Compound & Symmetry & Case & experimental value & Theory & Remark & Result \\
\hline
Zn2Al3Sb3Se2 & Imm2, orthorhombic & - & - & r²SCAN+rVV10 & - & formation energy -0.45 eV/atom \\
Rb6HgSe4 & P63mc, hexagonal & - & - & r²SCAN+rVV10 & - & hydrostatic piezoelectric coefficient 12.6 pC/N; least principal strain coefficient in a field along the polar axis -14.9 pC/N; largest piezoelectric shear coefficient 44.8 pC/N; largest coupling of a shear thickness vibration 13.5 % \\
NaSrBe2Ge2 & P63/mmc, hexagonal & - & - & linear response in PBEsol & - & electron-phonon coupling λ 0.48 \\
Cs2TlBiF6 & Fm-3m, cubic & - & - & DFT (r2SCAN) & - & density 5.62 g/cm³; energy above competing phases 26 meV/atom; cohesive energy 3.70 eV/atom \\
K3HgZn2Sb3 & Cmcm, orthorhombic & - & - & r²SCAN+rVV10 & - & formation energy -0.48 eV/atom \\
α-V3S & - & - & - & r²SCAN+rVV10, from the Fermi surface & - & mean plasma frequency 1.94 eV \\
SmMgCuAs2 & P3m1, trigonal & - & - & hybrid DFT (HSE06) & 4f levels left out & computed band gap 0.72 eV \\
Nb2Be & I4/mcm & - & - & DFT-PBEsol & - & logarithmic mean energy of the phonons that couple 18.0 meV; London penetration depth without defects 57 nm; coherence length without defects 113 nm; spread of the superconducting gap over the Fermi surface 53 %; product of λ and the phonons' mean square energy 351 meV² \\
Heusler LuPd2In & - & wavelength: 633, thickness: 10 & - & PBEsol, from the optical spectrum & - & plasma energy of the free electrons 6.17 eV \\
Hf2SeBr5 & Amm2, orthorhombic & - & - & rev-vdW-DF2 & - & magnetic moment 0.00 μB/atom \\
KInCl & P4/nmm, tetragonal & - & - & r²SCAN+rVV10 & - & width of the clear window above the lowest plasmon 2.60 eV; width of the hyperbolic range of photon energy 3.51 eV; chroma C* 2; lightness L* 84; redness a* 0.00; yellowness b* 2 \\
Mg3GaN3 & R3m, rhombohedral & - & - & DFT (r2SCAN) & - & magnetic moment 0.00 μB/atom \\
BaCu2Ga & P63/mmc, hexagonal & - & - & r²SCAN+rVV10, from the optical spectrum & - & plasma energy of the free electrons 5.13 eV \\
KSnP & P63mc, hexagonal & - & - & the Wannier-Mott model (on r²SCAN's masses and permittivity) & - & radius of the exciton by the Wannier-Mott model 37.5 Å; binding energy of the exciton by the Wannier-Mott model 0.025 eV \\
antimony trifluoride (SbF3) & Ama2, orthorhombic & - & optical gap = 4.3 eV (UV-vis-NIR absorption edge) & hybrid DFT (HSE06) & - & computed band gap 5.82 eV \\
1T-platinum diselenide & P-3m1, trigonal & - & - & PBEsol with the coupling to phonons & - & Sommerfeld coefficient γ 2.93 mJ/(mol K²) \\
lithium dimolybdate (Li2Mo2O7) & C2/m, monoclinic & - & - & DFT (r2SCAN) & - & magnetic moment 0.00 μB/atom \\
Tl3Cu2Se3 & P4mm, tetragonal & wavelength: 633, thickness: 10 & - & DFT (r2SCAN) & - & least plasma energy over polarisations 1.26 eV; width of the clear window above the lowest plasmon 0.00 eV; reflectance at 633 nm 41 %; plasmonic quality −ε1/ε2 at 633 nm 0.00; lightness L* 71; redness a* -3 \\
Nb4BAs3 & R3m, rhombohedral & - & - & DFT (r2SCAN) & - & density 7.76 g/cm³; energy above competing phases 30 meV/atom; states at Fermi level 0.28 per eV per atom \\
In2TaS2 & R-3m, rhombohedral & - & - & vdW-DF-cx & - & density 7.30 g/cm³; states at Fermi level 0.549 per eV per atom \\
Cs2GaSbCl6 & Fm-3m & - & - & hybrid DFT (HSE06) & - & computed band gap 0.84 eV \\
BeTiO3 & R3c & - & - & DFT (r2SCAN) & - & hydrostatic piezoelectric coefficient 42.7 pC/N; least principal strain coefficient in a field along the polar axis 6.9 pC/N; largest piezoelectric shear coefficient 32.3 pC/N; largest coupling of a shear thickness vibration 14.2 % \\
TaPt2Zn & I4/mmm & - & - & DFT (r2SCAN) & the magnetic order is undecided & largest atomic moment 0.27 μB; magnetisation 0.14 T; size of the spin polarisation at Fermi level 6 %; lead of parallel spins over the best other order 3.5 meV per magnetic atom \\
CaNiAsH2 & Immm, orthorhombic & - & - & DFT (r2SCAN) & - & volume 12.4 Å³/atom \\
Mg2Ir & I4/mmm, tetragonal & - & - & DFT (r2SCAN) & - & magnetic moment 0.00 μB/atom \\
PtZnSn & F-43m, cubic & - & - & DFT-PBEsol & - & volume 19.3 Å³/atom \\
β-hafnium nitride chloride & - & - & - & DFT (r2SCAN) & - & electron effective mass 0.88 m_e \\
BaCd2In2 & I4/mmm, tetragonal & - & - & DFT (r2SCAN) & - & volume 29.0 Å³/atom \\
TaIO5 & Pma2, orthorhombic & - & - & DFT (r2SCAN) & - & density 6.38 g/cm³; cohesive energy 4.96 eV/atom \\
silver plumbite (Ag2PbO2) & C2/c, monoclinic & - & volume = 17.30 Å³/atom (diffraction) & DFT (r2SCAN) & - & volume 17.7 Å³/atom \\
LaSiBr & P-3m1, trigonal & - & - & DFT (LDA) & - & formation energy -1.36 eV/atom \\
stolzite (lead tungstate) & - & - & electronic permittivity = 4.3 (single crystal, in the basal plane, 293 K, infrared reflectivity oscillator fit) & DFT (r2SCAN) & - & electronic permittivity 4.57; lowest optical vibration 59 cm⁻¹; highest vibration at Γ, with the longitudinal shift 918 cm⁻¹ \\